- Ti2AlC MAX phase (P63/mmc): r²SCAN isotropic modulus of rigidity 123 GPa, polycrystalline Young's modulus E 289 GPa, effective isotropic Poisson ratio 0.172, C11 325 GPa, C12 65.7 GPa, C13 62.1 GPa [measured: shear modulus 118.8 GPa (polycrystal, 298 K, resonant ultrasound spectroscopy), Young's modulus 277 GPa (polycrystal, ultrasonic speeds of sound), Poisson's ratio 0.19 (polycrystal, ultrasonic speeds of sound)]
- Tl2O3 (Ia-3): revPBE cell length a 10.848 Å [measured: a = 10.543 Å (avicennite, diffraction)]
- diopside (CaMgSi2O6) (C2/c): vdW-DF3-opt2 isotropic modulus of rigidity 70.5 GPa, polycrystalline Young's modulus E 175 GPa, effective isotropic Poisson ratio 0.243, C11 212 GPa, C12 75.5 GPa, C13 59.3 GPa [measured: shear modulus 67 GPa (Ca-pyroxene), Young's modulus 165 GPa (diopside, polycrystal, quasi-isotropic average), Poisson's ratio 0.26 (diopside, isotropic mean value for mineral)]
- CoPS3 (C2/m): BEEF-vdW cell length a 5.808 Å, b 10.056 Å, lattice parameter c 6.900 Å, β angle 106.81 ° [measured: a = 5.901 Å (on the paper's own axes)]
- 2H-molybdenum diselenide: B3LYP (remark: it relaxed far from the starting structure) optical dielectric constant 8.10 [measured: electronic permittivity 17.1 (2H, in the basal plane, infrared reflectivity)]
- CaPtO3 (Cmcm): HSEsol calculated band gap Eg 3.18 eV
- full-Heusler Mn2VGa: r²SCAN net magnetization 1.11 μB/atom [measured: saturation moment per atom 0.45 μB (polycrystal, 5 K, SQUID VSM magnetisation)]
- cobalt monoboride (#62): HSEsol average volume per atom 7.3 Å3/atom [measured: volume 7.86 Å³/atom (diffraction)]
- CrB-type PrNi: GGA-PBE cell length a 3.892 Å, b 10.749 Å, lattice parameter c 4.330 Å [measured: a = 3.831, b = 10.543, c = 4.369 Å (diffraction, on the paper's own axes)]
- cementite (Fe3C) (Pnma): PBE+D3 cell length a 4.977 Å, b 6.684 Å, lattice parameter c 4.421 Å [measured: a = 5.088, b = 6.751, c = 4.52 Å (cementite, ferromagnetic, powder, 300 K, Pnma setting, energy-dispersive synchrotron XRD, on the paper's own axes)]
- alpha-diplatinum silicide: r²SCAN+D3 average volume per atom 15.2 Å3/atom [measured: volume 15.49 Å³/atom (diffraction)]
- wurtzite-stannite copper cadmium germanium sulfide, at the r2SCAN geometry: PBE0 calculated min. direct gap 2.34 eV [measured: band gap 2.05 eV (orthorhombic wurtzite-like, quoted from earlier experiment)]
- sulvanite Cu3VS4 (P-43m): DFT-LDA (remark: the highest of several) longitudinal-optical (LO) phonon frequency at the Brillouin zone center 465 cm-1
- rock-salt calcium telluride (#225): optB88-vdW bulk elastic modulus 40 GPa [measured: bulk modulus 42 GPa (powder)]
- CsCl-type ErAu: PBE+D3 cell length a 3.523 Å [measured: a = 3.535 Å (diffraction)]
- Nb4AlC3 MAX phase: PBE0 E_f -0.72 eV/atom
- RhSn2 (#140): HSE cell length a 6.445 Å, lattice parameter c 5.604 Å [measured: a = 6.4, c = 5.64 Å (C16, above 500 C form)]
- D022 TaAl3 (I4/mmm): MACE-MPA-0 (a learned potential that was trained on PBE), at its own relaxed structure and not DFT's average volume per atom 15.3 Å3/atom [measured: volume 15.75 Å³/atom (293 K, diffraction)]
- rubidium carbonate (#14): BLYP (remark: it relaxed far from the starting structure) E_f -1.77 eV/atom [measured: formation enthalpy -1136 kJ/mol, or -1.9623 eV/atom (298 K)]
- Bi2Ge3O9 (P63/m): GGA-PBEsol C33 74.4 GPa, C44 27.2 GPa, C66 41.8 GPa
- Y3Ga5O12 (Ia-3d): HSE cell length a 12.276 Å [measured: a = 12.277 Å (cubic)]
- zinc-blende ZnSe (#216): PBE0 (remark: of the electrons alone, at long wavelengths) refractive index (RI) 2.45, optical anisotropy Δn 0.000 [measured: refractive index 2.6 (cubic, single crystal, at 633 nm)]
- L21 Ru2MnGa: optB88-vdW (remark: in its own antiferromagnetic order) net magnetization 0.00 μB/atom
- lanthanum copper oxytelluride (#129): HSE06+D3 calculated band gap Eg 2.11 eV [measured: band gap 2.4 eV (powder, optical measurement)]